When ZnLaP (Cmcm) is calculated with r2SCAN, the volume is 20.9 Å^3/atom.
We ran PBEsol on Au2B (P63/mmc) and found that its electron-phonon resistivity at 300 K is 13.5 μΩ-cm.
When Hg₂SSe (P6₃mc) is calculated with PET-OMAD-S (machine-learned potential), the volume is 27.0 Å^3/atom.
When Ag₂SbAlSe₄ (I-4) is calculated with r2SCAN (remark: without LO-TO splitting), the highest-frequency Γ mode without LO–TO splitting is 331 cm-1.
We ran r2SCAN on K3GeSe3 (C2/m) and found that its total (electronic + ionic) dielectric constant is 8.3.
When Ta₃Ge₂Sn (P3m1) is calculated with PBEsol, the lowest optical phonon frequency at Γ (imaginary shown as negative) is 22.73 cm-1.
We ran WC on Sn₂AuAg (P4/mmm) and found that its volume is 21.3 Å^3/atom.
We ran PBEsol on AuNiTi₂ (P4mm) (+1.2% biaxial strain in the (100) plane) and found that its lowest optical phonon frequency at Γ (imaginary shown as negative) is 125.2 cm-1.
We ran TPSS on vacancy-ordered double perovskite cesium hexachloroplatinate (at 2 GPa) and found that its volume is 28.3 Å^3/atom. Experimentally, Cs2PtCl6 (Fm-3m) at ambient pressure has a volume of 29.41 Å³/atom (diffraction).
We ran r2SCAN on Cd₅STe₄ (R3m) and found that its ΔH_f is -0.59 eV per atom.
We ran PBEsol on Y2BiO2 (I4/mmm) (+1.5% uniaxial strain along [100]) (remark: doubtful) and found that its E(ε) − E(0) is 0.775 meV atom⁻¹.
We ran PET-OMat-S (machine-learned potential) on CoIrSi₂ (Pmn2₁) and found that its volume is 13.2 Å^3/atom.
When LiTa₂ (P2₁/m) is calculated with MS-PBEl, the density of states within about 0.2 eV of the Fermi energy is 1.035 states/eV per atom.
When AgRuAu2 (I-4m2) is calculated with PBEsol, the longitudinal acoustic velocity (polycrystalline average) is 3.943 km/s, the aggregate shear-wave velocity V_S is 1.779 km/s and the Debye temperature from elastic wave velocities is 236.6 K.
When Mo₂V₃ (R-3m) (-2.25% uniaxial strain along [0001]) is calculated with HSE06, the volume is 13.8 Å^3/atom.
When Zn₃Au₄Hf (P4/mmm) is calculated with sX-LDA, the calculated energy band gap is 0.00 eV.